When IrSn4 (Ccce) is calculated with DFT-r2SCAN, the average volume per atom is 23 Å³/atom. In the lab, IrSn4 (I41/acd) shows a volume of 22.66 Å³/atom (diffraction). When CdS (#160) is calculated with Stillinger-Weber (force field), the average volume per atom is 25 Å³/atom. When CdS (F-43m) is measured, the volume is 24.81 Å³/atom (diffraction). When LaYCu2S2Te2 (Pc) is calculated with DFT-PBEsol, the average volume per atom is 22 Å³/atom. When Al5P4Sb (Cm) is calculated with DFT-r2SCAN, the average volume per atom is 22 Å³/atom. When AuAg3Ti3 (#63) is calculated with MACE-MPA-0 (machine-learned potential), the average volume per atom is 17 Å³/atom. When Au2ZrHf (#99) is calculated with r²SCAN+SOC, the average volume per atom is 19 Å³/atom. We ran DFT-PBEsol on Mo2Tl2BaO8 (#166) and found that its average volume per atom is 18 Å³/atom. When CdRbSbCl6 (#149) is calculated with DFT-PBEsol, the average volume per atom is 32 Å³/atom. We ran DFT-PBEsol on TiZr4C4N (#44) and found that its average volume per atom is 12 Å³/atom. When Al2In2Au2AgCuTe8 (#5) is calculated with DFT-HSE06, the average volume per atom is 31 Å³/atom. We ran rev-vdW-DF2 on In3TeF7 (#8) and found that its average volume per atom is 23 Å³/atom. When TiZrLaBaN5 (#139) is calculated with DFT-r2SCAN, the average volume per atom is 15 Å³/atom. When Ni2Pd2Ru4Si5Ge3 (#8) is calculated with HSE12, the average volume per atom is 14 Å³/atom. When Zn3Ni2Ti2 (#166) is calculated with MACE-MPA-0 (machine-learned potential), the average volume per atom is 14 Å³/atom. We ran SOGGA on GaAl3In6P10 (#6) and found that its average volume per atom is 23 Å³/atom. When Mg2CdO3 (C2/c) is calculated with ωB97X, the average volume per atom is 11 Å³/atom. When LaCsTe2 (#12) is calculated with PET-OMAD-S (machine-learned potential), the average volume per atom is 42 Å³/atom. We ran DFT-r2SCAN on ZnCd2S2Te (#44) and found that its average volume per atom is 26 Å³/atom. When SrBa7S8 (#187) is calculated with DFT-PBEsol, the average volume per atom is 31 Å³/atom. When PdTa5 (#65) is calculated with DFT-PBEsol, the average volume per atom is 17 Å³/atom. We ran MACE-MPA-0+D3(BJ) (machine-learned potential) on Bi5SbTe4S5 (#8) and found that its average volume per atom is 29 Å³/atom. When cabriite (SnCuPd2) is calculated with DFT-r2SCAN, the average volume per atom is 15 Å³/atom. We ran DFT-PBEsol on Co4Ir (#87) and found that its average volume per atom is 11 Å³/atom. When CaIrRu (Imma) is calculated with PET-OMat-S (machine-learned potential), the average volume per atom is 18 Å³/atom. We ran SevenNet-l3i5 (machine-learned potential) on CoAuS2 (#194) and found that its average volume per atom is 17 Å³/atom. When Cu3Ni4Ti (#139) is calculated with EAM (force field), the average volume per atom is 12 Å³/atom. We ran vdW-DF3-opt1 on Ru3Ni5 (#38) and found that its average volume per atom is 12 Å³/atom. When Rh2V3Ta3 (#155) is calculated with DFT-r2SCAN, the average volume per atom is 15 Å³/atom. When CaBaAs2 (#187) is calculated with DFT-PBEsol, the average volume per atom is 30 Å³/atom. When ZnLi4N2 (#166) is calculated with DFT-HSE06, the average volume per atom is 10 Å³/atom. When BaPd2Ga (P63/mmc) is calculated with MACE-MPA-0 (machine-learned potential), the average volume per atom is 24 Å³/atom. We ran DFT-PBEsol on Ga2In3PAs4 (#8) and found that its average volume per atom is 25 Å³/atom.